DFT (r2SCAN) run on RbVMoO6 [Pnma] (remark: without LO-TO splitting) finished: highest zone-center phonon frequency = 1038 cm-1
r²SCAN+rVV10 run on potassium palladium(II) chloride [P4/mmm] (remark: without LO-TO splitting) finished: highest zone-center phonon frequency = 326 cm-1; vs experiment: highest zone-centre phonon = 336 cm⁻¹ (vibrational spectroscopy)
DFT (PBEsol) run on K2TlInTe4 [I-42m] (remark: without LO-TO splitting) finished: highest zone-center phonon frequency = 169 cm-1
DFT (r2SCAN) run on KTa3O5F6 [P-6] (remark: without LO-TO splitting) finished: highest zone-center phonon frequency = 921 cm-1
r²SCAN+rVV10 run on thallium(I) metavanadate [Cm] (remark: without LO-TO splitting) finished: highest zone-center phonon frequency = 919 cm-1
r²SCAN+rVV10 run on Pb2PoTe [P4/mmm] (remark: without LO-TO splitting) finished: highest zone-center phonon frequency = 71 cm-1
DFT (r2SCAN) run on lithium rhenate(VII) [I41/a] (remark: without LO-TO splitting) finished: highest zone-center phonon frequency = 992 cm-1
DFT (r2SCAN) run on rutile magnesium difluoride [P42/mnm] (remark: without LO-TO splitting) finished: highest zone-center phonon frequency = 517 cm-1; vs experiment: highest zone-centre phonon = 515 cm⁻¹ (polarized Raman scattering at room temperature)
r²SCAN+D4 run on Ga3AsO6 [P-3] (remark: without LO-TO splitting) finished: highest zone-center phonon frequency = 782 cm-1
DFT (r2SCAN) run on V4WO13 [Pm] (remark: without LO-TO splitting) finished: highest zone-center phonon frequency = 1036 cm-1
r²SCAN+rVV10 run on Cs2Te3 [Cmc21] (remark: without LO-TO splitting) finished: highest zone-center phonon frequency = 165 cm-1
hybrid DFT (HSE06) run on LiMgBN2 [I-4m2] (remark: without LO-TO splitting) finished: highest zone-center phonon frequency = 1738 cm-1
r²SCAN+D4 run on HfNF [Pmmn] (remark: without LO-TO splitting) finished: highest zone-center phonon frequency = 706 cm-1
DFT (r2SCAN) run on RbScAs2O7 [P21/c] (remark: without LO-TO splitting) finished: highest zone-center phonon frequency = 997 cm-1
DFT (r2SCAN) run on CaCd(SeCN)4 [C2] (remark: without LO-TO splitting) finished: highest zone-center phonon frequency = 2176 cm-1
hybrid DFT (HSE06) run on NaBeH3 [P212121] (remark: without LO-TO splitting) finished: highest zone-center phonon frequency = 1884 cm-1